Computed values

monoclinic InBAl4N6 in Cm, monoclinic was studied in PBEsol, where its average B-site bond length (4 nearest neighbors) equals 1.690 Å.
Within EAM (force field), hexagonal Co5Cu3 in P-6m2, hexagonal (+1.2% (0001) biaxial strain) is found to have a cell volume per atom of 12 Å³/atom.
Within PBE, w-boron nitride (P = 4 GPa) (remark: without LO-TO splitting) is found to have a highest phonon wavenumber at q = 0 (without LO–TO splitting) of 1121 1/cm. In experiments on BN (hexagonal, AA' stacking, P63/mmc) at ambient pressure, the highest zone-centre phonon is 1366 cm⁻¹ (Raman spectroscopy).
Within PBEsol, orthorhombic ordered Hf0.5Zr0.5Si in Pmc21, orthorhombic is found to have a volumetric mass density of 7.968 g/cc and a mean distance to the closest neighbouring atom of 2.579 Å.
Within PBE, tetragonal Y2In3N5 in I4/mmm, tetragonal (in the Y2Sc3N5 lattice) is found to have a calculated energy band gap of 0.4 eV.
Within r²SCAN, rhombohedral calcium carbodiimide in R-3m, rhombohedral is found to have a lattice parameter a of 3.689 Å, a unit-cell edge length c of 14.83 Å, a volumetric mass density of 2.284 g/cc and a mean distance to the closest neighbouring atom of 1.539 Å. Experimentally, CaCN2 (R-3m) has a = 3.67, c = 14.85 Å (CsCl2I type) and a density of 2.29 g/cm³ (hexagonal, 298 K).
tetragonal Al5InN6 in P4/mmm, tetragonal was studied in PBEsol, where its stiffness matrix element C13 equals 152.0 GPa, its stiffness matrix element C33 equals 376.4 GPa, its stiffness matrix element C44 equals 231.3 GPa, its Voigt-Reuss-Hill Poisson ratio ν_VRH equals 0.200, its longitudinal sound speed in the polycrystalline material equals 9.659 km s⁻¹ and its isotropic aggregate VS equals 5.915 km s⁻¹.
orthorhombic TiTaW6 in Pmmm, orthorhombic (-0.8% (001) biaxial strain) was studied in SCAN, where its calculated energy band gap equals 0.0 eV.
Within PBEsol, trigonal CdHgZnS3 in P3m1, trigonal is found to have a harmonic mean of the directional hole effective masses of 0.153 m0.
Within PBE, Ag3AuCl4 in P-43m is found to have a volumetric mass density of 4.983 g/cc, a mean distance to the closest neighbouring atom of 2.611 Å, a lattice parameter a of 6.044 Å and an average Au-site bond length (4 nearest neighbors) of 2.605 Å.
Within r²SCAN, a two-dimensional crystal of ordered ZrTe1.5Se0.5 (remark: doubtful: it includes the strain energy of another functional's geometry) is found to have a ΔEf of -1.2 eV/atom.
hexagonal TaWSe4 in P-6m2, hexagonal (-1.5% uniaxial deformation along [11-20]) was studied in PBE+D3(BJ), where its N(E) within ~0.2 eV of EF equals 0.416 states/eV per atom, its strain energy per atom equals 2.556 meV per atom and its uniaxial stress (+ tensile, − compressive) equals -2.570 GPa.
Mo2NbN3 in P-6 was studied in SevenNet-0 (machine-learned potential) (remark: without LO-TO splitting), where its highest phonon wavenumber at q = 0 (without LO–TO splitting) equals 577 1/cm.
Within PET-OMat-S (machine-learned potential), CrPtPdNi in Cmmm is found to have a bulk modulus K of 174 GPa.
A two-dimensional crystal of ordered Cd0.5Zn0.5Br2 was studied in HSE06, where its ionization energy equals 8.0 eV.
Within PET-OMAD-S (machine-learned potential), trigonal HfMo3N4 in P-3m1, trigonal is found to have a ΔEf of -0.8 eV/atom.